{"compound": "AlAs2In3Sb2", "space_group": "No. 42", "system": "neutral As-on-Al antisite defect, simulation box of 32 atoms", "method": "r2SCAN meta-GGA", "theoretical ε(lowest unoccupied) − ε(highest occupied) [eV]": 0.000}
{"compound": "ordered Sn0.4Ge0.3Si0.3", "space_group": "No. 8", "system": "neutral vacant Sn site (next to 4 Ge), simulation box of 30 atoms", "method": "HSE06 hybrid DFT", "theoretical ε(lowest unoccupied) − ε(highest occupied) [eV]": 0.000}
{"compound": "As2GaIn2P", "space_group": "No. 6", "system": "Ge dopant on an As site (site 4 of 4), 1 of 8 replaced", "method": "HSE06 hybrid DFT", "theoretical ε(lowest unoccupied) − ε(highest occupied) [eV]": 0.000}
{"compound": "O6WY2", "space_group": "No. 136", "system": "Sr dopant on an Y site, 1 of 8 replaced", "method": "MS-PBEl", "theoretical ε(lowest unoccupied) − ε(highest occupied) [eV]": 0.000}
{"compound": "Al2BInN4", "space_group": "No. 111", "system": "neutral vacant In site, simulation box of 32 atoms", "method": "r2SCAN meta-GGA", "theoretical ε(lowest unoccupied) − ε(highest occupied) [eV]": 0.710}
{"compound": "Cd3MgO6Zn2", "space_group": "No. 6", "system": "Fe dopant on a Zn site (site 1 of 2), 1 of 4 replaced", "method": "WC", "remark": "doubtful: the moment doesn't fit the electron count, so bands are partly filled on this k-mesh", "theoretical ε(lowest unoccupied) − ε(highest occupied) [eV]": 0.000}
{"compound": "Ge3S2Se3Sn2", "space_group": "No. 8", "system": "neutral vacant Se site (site 2 of 3), simulation box of 30 atoms", "method": "r2SCAN meta-GGA", "theoretical ε(lowest unoccupied) − ε(highest occupied) [eV]": 0.000}
{"compound": "AsCaCu", "space_group": "No. 157", "method": "OFR2", "theoretical ε(lowest unoccupied) − ε(highest occupied) [eV]": 0.044}
{"compound": "Al3GaInN5", "space_group": "No. 8", "system": "neutral vacant Al site (site 2 of 3), simulation box of 30 atoms", "method": "DSH", "theoretical ε(lowest unoccupied) − ε(highest occupied) [eV]": 1.319, "total magnetization of the cell [μ_B]": 3, "maximum site-projected spin moment [μ_B]": 0.626}
{"compound": "AlAs4Ga6Sb3", "space_group": "No. 1", "system": "neutral vacant Ga site (site 6 of 6), simulation box of 28 atoms", "method": "DFT (PBEsol)", "theoretical ε(lowest unoccupied) − ε(highest occupied) [eV]": 0.000}
{"compound": "Ga4AsSb3", "space_group": "Cm", "system": "neutral As vacancy (site 1 of 2), 32-atom cell", "method": "DFT-LDA", "theoretical ε(lowest unoccupied) − ε(highest occupied) [eV]": 0.000}
{"compound": "scheelite-type MoO4Sr", "space_group": "No. 88", "system": "Co dopant on a Mo site, 1 of 8 replaced", "method": "HSE06 hybrid DFT", "theoretical ε(lowest unoccupied) − ε(highest occupied) [eV]": 0.000, "total magnetization of the cell [μ_B]": 3, "maximum site-projected spin moment [μ_B]": 2.033}
{"compound": "AsIn4NP2", "space_group": "No. 6", "system": "Sn dopant on an As site, 1 of 4 replaced", "method": "HSE06 hybrid DFT", "theoretical ε(lowest unoccupied) − ε(highest occupied) [eV]": 0.000}
{"compound": "FeLiO4P", "space_group": "No. 63", "method": "HSE06 hybrid DFT", "theoretical ε(lowest unoccupied) − ε(highest occupied) [eV]": 3.307, "maximum site-projected spin moment [μ_B]": 3.590, "observed": "FeLiO4P (olivine, Pnma): ordered moment 3.93 μB (single crystal, for Fe, 10 K, single-crystal neutron diffraction)"}
{"compound": "As2CdLa2O2Zn", "space_group": "No. 115", "system": "P dopant on an O site (site 1 of 2), 1 of 16 replaced", "method": "HSE06 hybrid DFT", "theoretical ε(lowest unoccupied) − ε(highest occupied) [eV]": 0.000}
{"compound": "wolframite-type MgMoO4", "system": "Ti dopant on a Mo site, 1 of 4 replaced", "method": "HSE06 hybrid DFT", "theoretical ε(lowest unoccupied) − ε(highest occupied) [eV]": 2.108, "total magnetization of the cell [μ_B]": 2, "maximum site-projected spin moment [μ_B]": 0.817}
{"compound": "SrMg5Bi4", "space_group": "P-3m1", "system": "La substituting for Sr, 1 in 4", "method": "HSE06 hybrid DFT", "theoretical ε(lowest unoccupied) − ε(highest occupied) [eV]": 0.000}
{"compound": "ordered Cd0.2Hg0.8Te", "space_group": "No. 82", "method": "DFT-LDA", "theoretical ε(lowest unoccupied) − ε(highest occupied) [eV]": 0.000}
{"compound": "ClTl", "space_group": "No. 225", "system": "Mg dopant on a Tl site, 1 of 16 replaced", "method": "RS-DDH", "theoretical ε(lowest unoccupied) − ε(highest occupied) [eV]": 0.000}
{"compound": "vysotskite (PdS)", "space_group": "P42/m", "system": "Cd substituting for Pd (site 2 of 3), 1 in 16", "method": "vdW-DF3-opt1", "theoretical ε(lowest unoccupied) − ε(highest occupied) [eV]": 0.000}
{"compound": "GeSSeSn", "space_group": "No. 6", "system": "neutral vacant Sn site (site 3 of 4), simulation box of 32 atoms", "method": "HSE06 hybrid DFT", "theoretical ε(lowest unoccupied) − ε(highest occupied) [eV]": 0.000}
{"compound": "Mo3S4Te4W", "space_group": "No. 187", "system": "Se dopant on a S site (next to 3 Mo), 1 of 16 replaced", "method": "r2SCAN meta-GGA", "theoretical ε(lowest unoccupied) − ε(highest occupied) [eV]": 0.000}
{"compound": "Cd4Mg2SeTe5", "space_group": "No. 156", "system": "neutral Cd-on-Te antisite defect (site 2 of 5), simulation box of 48 atoms", "method": "r2SCAN+D3(BJ)", "remark": "doubtful: the k-points may have missed a band edge, or a crossing of bands", "theoretical ε(lowest unoccupied) − ε(highest occupied) [eV]": 0.297}
{"compound": "GaIn5P4Sb2", "space_group": "No. 156", "system": "neutral vacant In site (site 3 of 5), simulation box of 36 atoms", "method": "r2SCAN+D3(BJ)", "theoretical ε(lowest unoccupied) − ε(highest occupied) [eV]": 0.000}
{"compound": "Al2O4Sn", "space_group": "No. 40", "system": "neutral Sn-on-Al antisite defect, simulation box of 42 atoms", "method": "r2SCAN meta-GGA", "theoretical ε(lowest unoccupied) − ε(highest occupied) [eV]": 1.013}
{"compound": "Ge3Si4Sn5", "space_group": "No. 156", "system": "O dopant on a Ge site (next to 3 Ge and 1 Sn), 1 of 9 replaced", "method": "r2SCAN meta-GGA", "theoretical ε(lowest unoccupied) − ε(highest occupied) [eV]": 0.000}
{"compound": "Ba3SiO5", "space_group": "I4/mcm", "system": "Nb substituting for Si, 1 in 4", "method": "r2SCAN meta-GGA", "theoretical ε(lowest unoccupied) − ε(highest occupied) [eV]": 0.000}
{"compound": "YTiSi2O7", "space_group": "C2", "method": "GW (G0W0 from r2SCAN)", "theoretical ε(lowest unoccupied) − ε(highest occupied) [eV]": 3.414}
{"compound": "Cd2SSe", "space_group": "P-1", "method": "WC", "theoretical ε(lowest unoccupied) − ε(highest occupied) [eV]": 0.000}
{"compound": "Cu3Ga4InO8", "space_group": "No. 25", "system": "neutral vacant O site (site 4 of 4), simulation box of 32 atoms", "method": "r2SCAN meta-GGA", "theoretical ε(lowest unoccupied) − ε(highest occupied) [eV]": 0.000}
{"compound": "Ga3Al5P4As4", "space_group": "R3m", "system": "neutral As vacancy (next to 4 Al), 48-atom cell", "method": "HSE06 hybrid DFT", "theoretical ε(lowest unoccupied) − ε(highest occupied) [eV]": 0.000}
{"compound": "Cu2InAlSe4", "space_group": "I-42m", "system": "Cd substituting for In, 1 in 4", "method": "PBEsol+D3", "theoretical ε(lowest unoccupied) − ε(highest occupied) [eV]": 0.000}